First-principles data

PtSeTe (P2_1/m, monoclinic) / r2SCAN+rVV10 / volume 23 Å³ per atom
NbRu (Cmmm, orthorhombic) / PET-OMAD-S (machine-learned potential) / volume 15 Å³ per atom; vs observed: NbRu (P4/mmm): volume 15.21 Å³/atom (diffraction)
α-Sr2VO4 / PET-OMat-S (machine-learned potential) / volume 14 Å³ per atom; vs observed: volume 13.22 Å³/atom (diffraction)
In4BAs2PSb2 (Cm, monoclinic) / HSEsol / volume 26 Å³ per atom
BaRhSi2 (R-3m, rhombohedral) / r2SCAN / volume 22 Å³ per atom
V2Pd5Pt (I4/mmm, tetragonal) / SevenNet-0 (machine-learned potential) / volume 15 Å³ per atom
Ti2Au (I4/mmm) / HISS / volume 17 Å³ per atom
Pt2CoAl3 (P4/mmm) / HISS / volume 13 Å³ per atom
ordered Mg0.5Cd0.5Se0.25S0.75 (Pmm2, orthorhombic) / LDA / volume 19 Å³ per atom
IrNi2Ag (R-3m, rhombohedral) / HSE06 / volume 13 Å³ per atom
In3Ga2Al2Sb7 (I-4m2) / PBEsol / volume 31 Å³ per atom
InGa3NAs3 (Pm, monoclinic), +3% (010) biaxial strain / HSEsol / volume 21 Å³ per atom
SrMgLa2 (Pmm2, orthorhombic) / PET-OMat-S (machine-learned potential) / volume 37 Å³ per atom
SnSi2 (Imma, orthorhombic) / PBEsol / volume 24 Å³ per atom
Zr2Co2Ni (Immm, orthorhombic) / r2SCAN / volume 15 Å³ per atom
Si7C (Amm2, orthorhombic) / HISS / volume 17 Å³ per atom